DFT results

crystal & space group & method & V/N [Å³/atom] & experiment \\
\hline
LiInF4 & No. 60 & SevenNet-0+D3(BJ) (machine-learned potential) & 12.0 & volume = 11.54 Å³/atom (diffraction) \\
W2MoS4Se2 & No. 8 & PET-MAD-S 1.6+D3(BJ) (machine-learned potential) & 18.7 & - \\
RbK2AuO & No. 123 & GGA-PBEsol & 29.4 & - \\
GaAl2N3 & No. 44 & PBE+D3(BJ) & 10.8 & - \\
In2AlGaP2As2 & No. 5 & PET-OMat-S (machine-learned potential) & 24.9 & - \\
CdZnMo2O8 & P2 & LDA & 11.2 & - \\
SnO2 (tin dioxide) & No. 181 & GGA-PBEsol & 22.5 & SnO2 (P42/mnm): volume = 11.97 Å³/atom (diffraction) \\
2H-SnS2 & P-3m1 & r2SCAN+rVV10 & 23.0 & - \\
Y2LuScO6 & No. 146 & r²SCAN & 14.6 & - \\
Hg8SeS3Te4 & No. 156 & LDA & 29.6 & - \\
delta-Pd2Al3 & - & EAM (force field) & 17.7 & - \\
Si2GeO6 & No. 5 & LDA & 12.1 & - \\
Al4As2PSb & Pm & SCAN & 23.7 & - \\
CsRbO2 & No. 44 & r²SCAN & 24.3 & - \\
KScHfSnO6 & Pm & PW91 & 14.1 & - \\
Cd4Mg4Se3Te5 & No. 6 & r²SCAN & 31.7 & - \\